Calculated properties

formula & space group & system & theory & largest atomic spin magnetic moment [Bohr magnetons] & experiment \\
\hline
Na4FeO4 & P-1 & - & LDA & 2.885 & ordered moment 3.36 μB (for Fe, give or take 0.12, at 2 K, by neutron diffraction, on a powder) \\
rhombohedral CrNaSe$_2$ & R$\bar{3}$m, No. 166 & (11$\bar{2}$0) surface, slab thickness = 7.4 Å & PBEsol & 2.832 & - \\
rhombohedral CrSiTe$_3$ & R$\bar{3}$, No. 148 & 2D sheet, layer count 2 & r2SCAN+rVV10 & 3.198 & - \\
rhombohedral CuFeO$_6$Ti$_2$ & R3, No. 146 & - & PBEsol & 3.602 & - \\